Simulation summary

crystal & symmetry & system & functional & remark & cell volume per atom [Å3/atom] & experiment \\
\hline
NaLiS2 & P6_3/mmc, No. 194 & +2.25% isotropic strain within the (0001) plane & PBE & - & 20.6 & - \\
RbKLa2Te4 & C2/m, No. 12 & +1% uniaxial strain parallel to [001] & MACE-MPA-0 (machine-learned potential) & - & 41.2 & - \\
arsenic(III) selenide (As2Se3) & C2/m, No. 12 & - & r2SCAN+rVV10 & - & 24.2 & volume = 23.13 Å³/atom (diffraction) \\
TiV3O8 & Cmmm, No. 65 & - & PET-OMat-S (machine-learned potential) & - & 10.4 & - \\
Al & Fm-3m & at 16 GPa & PBEsol & - & 14.0 & Al (Fm-3m) at ambient pressure: volume = 16.60 Å³/atom (diffraction) \\
PbSrZr2O6 & Cmmm, No. 65 & - & PBEsol & - & 13.8 & - \\
Y3InC & Pm-3m, No. 221 & - & r2SCAN & - & 23.8 & - \\
In2GaAl5N8 & P3m1, No. 156 & -1.6% isotropic strain within the (0001) plane & PBE & - & 11.8 & - \\
rock-salt strontium selenide & Fm-3m, No. 225 & +2% isotropic strain within the (001) plane & PBEsol & - & 30.8 & unstrained SrSe (Fm-3m): volume = 30.23 Å³/atom (diffraction) \\
cubic zinc(II) selenide & - & +2% isotropic strain within the (111) plane & PBEsol+D3(BJ) & - & 22.2 & unstrained ZnSe (F-43m): volume = 22.76 Å³/atom (diffraction) \\
Ta2NbWRu4 & P4mm, No. 99 & at 8 GPa & r2SCAN & - & 15.2 & - \\
Dy2Ni2Si & Fdd2 & - & PBE & - & 17.9 & - \\
TiBiFe2O6 & R3 & - & PBEsol & not the ground state & 11.5 & - \\
α-PbO2-type SnO2 & Pbcn & - & rigid-ion Morse (force field) & - & 11.8 & SnO2 (P42/mnm): volume = 11.91 Å³/atom (diffraction) \\
CoNiGe2 & Pmc2_1, No. 26 & -1% uniaxial strain parallel to [010] & MACE-MPA-0 (machine-learned potential) & - & 13.4 & - \\
NaYAsBr & R3m, No. 160 & at 4 GPa & r2SCAN & - & 24.6 & - \\
wurtzite indium(III) phosphide & P6_3mc, No. 186 & - & GFN1-xTB (tight binding) & - & 26.7 & InP (F-43m): volume = 25.03 Å³/atom (diffraction) \\
GeBiSbTe4 & P2 & - & PBE & - & 33.9 & - \\
Si5C4Ge & Cm, No. 8 & - & PET-OMat-S (machine-learned potential) & - & 12.5 & - \\
SrLaCuO4 & Cmmm & -0.8% biaxial strain in the (001) plane & PET-OMAD-S (machine-learned potential) & - & 13.0 & - \\
MnFe7 & P2/m, No. 10 & +2% isotropic strain within the (001) plane & PET-OMat-S (machine-learned potential) & - & 11.6 & - \\
AgCd & Pm-3m, No. 221 & - & SCAN & - & 18.5 & volume = 18.46 Å³/atom (diffraction) \\
GeSi4 & R-3m, No. 166 & - & PET-OMAD-S (machine-learned potential) & - & 20.5 & - \\
D022 TiAl3 & I4/mmm & - & r2SCAN & - & 15.6 & - \\
RuMnO4 & Pmmm, No. 47 & -3% isotropic strain within the (001) plane & SevenNet-l3i5 (machine-learned potential) & - & 9.9 & - \\
CsCdF2I & Pmmm, No. 47 & -1% isotropic strain within the (001) plane & PET-OMat-S (machine-learned potential) & - & 27.6 & - \\
rutile niobium dioxide & P4_2/mnm, No. 136 & - & PBEsol & - & 11.7 & NbO2 (I41/a): volume = 11.68 Å³/atom (diffraction) \\
rock-salt titanium mononitride & - & -0.8% uniaxial strain parallel to [001] & GFN1-xTB (tight binding) & - & 9.1 & unstrained TiN (Fm-3m): volume = 9.49 Å³/atom (diffraction) \\
Fe3NiO4 & Pmmm & +1% biaxial strain in the (001) plane & PBEsol & - & 9.5 & - \\
PNbSe4 & Cmmm & - & PBE & - & 23.6 & - \\
Zr2Ni & I4/mcm & - & EAM (force field) & - & 17.8 & volume = 18.32 Å³/atom (diffraction) \\
Sn2PbSi5 & Pm, No. 6 & +2.4% isotropic strain within the (001) plane & SevenNet-0 (machine-learned potential) & - & 26.9 & - \\